Computed values

According to PBE, AlGaLa₂O₆ (P4/mmm, no. 123) has a lattice constant a of 3.864 Å, a lattice constant c of 7.729 Å, a density of 6.771 g/cm³ and a mean distance to the nearest neighbour of 2.071 Å.
At the PBE+D3(BJ) level, Br₃Cd₂HgI₃ (I4̄m2, no. 119) (at 2 gigapascals) shows a lattice constant a of 4.856 Å, a lattice constant c of 23.51 Å, a density of 6.266 g/cm³, a mean distance to the nearest neighbour of 2.880 Å, a shortest distance from Br to its first shell of neighbours of 2.827 Å and a longest distance from Br to its first shell of neighbours of 3.433 Å.
At the PBE level, a two-dimensional structure of S₄VW shows a lattice constant a of 3.188 Å, a lattice constant b of 5.535 Å, a mean distance to the nearest neighbour of 2.374 Å, a height between the outermost atoms of 3.048 Å, a shortest distance from V to its first shell of neighbours of 2.357 Å and a longest distance from V to its first shell of neighbours of 2.388 Å.
In experiments on SrZrO3 (cubic perovskite, Pm-3m) at ambient pressure, a = 4.154 Å (high-temperature phase, stable above 1360 K). In experiments on SrZrO3 (cubic, Pm-3m) at ambient pressure, the density is 5.48 g/cm³ (theoretical (X-ray) density). At the PBE level, cubic SrZrO3 (Pm-3m) (at 5 GPa) shows a lattice constant a of 4.130 Å, a density of 5.346 g/cm³, a mean distance to the nearest neighbour of 2.236 Å, a shortest distance from O to its first shell of neighbours of 2.065 Å, a longest distance from O to its first shell of neighbours of 2.065 Å and a change in volume of -3.023 %.
According to PBE, CuGaSSe (Pmm2, no. 25) ((001)-plane biaxial strain: +2%) has a lattice constant a of 3.935 Å, a lattice constant b of 3.992 Å, a lattice constant c of 5.449 Å, a density of 4.740 g/cm³, a mean distance to the nearest neighbour of 2.366 Å and a shortest distance from S to its first shell of neighbours of 2.311 Å.
According to PBEsol, CSiZr₄ (Imma, no. 74) ((001)-plane biaxial strain: -0.8%) has a lattice constant a of 6.707 Å, a lattice constant b of 6.964 Å, a lattice constant c of 9.982 Å, a density of 5.770 g/cm³, a mean distance to the nearest neighbour of 2.343 Å and a shortest distance from Si to its first shell of neighbours of 2.541 Å.
According to PBE, HfTa3C4 (Pm-3m) (at 7.5 GPa) has a lattice constant a of 4.481 Å, a density of 14.20 g/cm³, a mean distance to the nearest neighbour of 2.241 Å, a shortest distance from C to its first shell of neighbours of 2.241 Å, a longest distance from C to its first shell of neighbours of 2.241 Å and a change in volume of -2.317 %.
At the PBE level, AlBMn₆Sb (P6̄, no. 174) (FM) shows a lattice constant a of 6.590 Å, a lattice constant c of 3.018 Å, a density of 7.157 g/cm³ and a mean distance to the nearest neighbour of 2.297 Å.
At the PBEsol level, HfW2CN2 (P3m1) (at 2 GPa) shows a lattice constant a of 3.134 Å, a lattice constant c of 17.91 Å, a density of 12.78 g/cm³ and a mean distance to the nearest neighbour of 1.985 Å.
At the rev-vdW-DF2 level, HfMoS₃Te (P3m1, no. 156) ((0001)-plane biaxial strain: -1%) shows a lattice constant a of 3.404 Å, a lattice constant c of 12.56 Å, a density of 6.562 g/cm³, a mean distance to the nearest neighbour of 2.532 Å, a shortest distance from Hf to its first shell of neighbours of 2.523 Å and a longest distance from Hf to its first shell of neighbours of 2.540 Å.
Experimentally, Ge (P63/mmc) has a = 3.986, c = 6.577 Å (nanostructure, synchrotron X-ray diffraction). Experimentally, unstrained Ge (diamond, Fd-3m) has a density of 5.35 g/cm³ (293 K). At the PBE level, hexagonal-diamond Ge (P63/mmc) (+3% uniaxial strain along [11-20]) shows a lattice constant a of 4.067 Å, a lattice constant c of 6.668 Å, a density of 4.963 g/cm³, a mean distance to the nearest neighbour of 2.493 Å, a shortest distance from Ge to its first shell of neighbours of 2.493 Å and a longest distance from Ge to its first shell of neighbours of 2.517 Å.
At the r2SCAN level, SnGe2Si5 (P3m1) shows a lattice constant a of 3.966 Å, a lattice constant c of 13.12 Å, a density of 3.759 g/cm³, a mean distance to the nearest neighbour of 2.407 Å, a shortest distance from Si to its first shell of neighbours of 2.356 Å and a longest distance from Si to its first shell of neighbours of 2.603 Å.
At the PBEsol level, NbSi6C5Ge2 (R3m) shows a lattice constant a of 3.103 Å, a lattice constant c of 66.73 Å, a density of 4.180 g/cm³ and a mean distance to the nearest neighbour of 2.044 Å.
At the PBEsol level, F₄MnNi (Cmmm, no. 65) ((100)-plane biaxial strain: +1.5%) shows a lattice constant a of 6.616 Å, a lattice constant b of 6.824 Å, a lattice constant c of 3.194 Å, a density of 4.368 g/cm³, a mean distance to the nearest neighbour of 2.035 Å and a shortest distance from Ni to its first shell of neighbours of 2.031 Å.
In experiments on CoGe (C2/m), a = 11.65, b = 3.807, c = 4.945 Å (on the paper's own axes). In experiments on unstrained CoGe (Ni3Sn4 type, C2/m), the density is 8.24 g/cm³ (pycnometric). According to PBEsol, monoclinic CoGe ((001)-plane biaxial strain: +2.4%) has a lattice constant a of 11.81 Å, a lattice constant b of 3.801 Å, a lattice constant c of 4.799 Å, a density of 8.241 g/cm³, a mean distance to the nearest neighbour of 2.388 Å and a shortest distance from Ge to its first shell of neighbours of 2.384 Å.
At the PBE level, BePb₂SrTi (P4/nmm, no. 129) shows a lattice constant a of 4.617 Å, a density of 7.506 g/cm³, a mean distance to the nearest neighbour of 2.856 Å and a longest distance from Pb to its first shell of neighbours of 2.737 Å.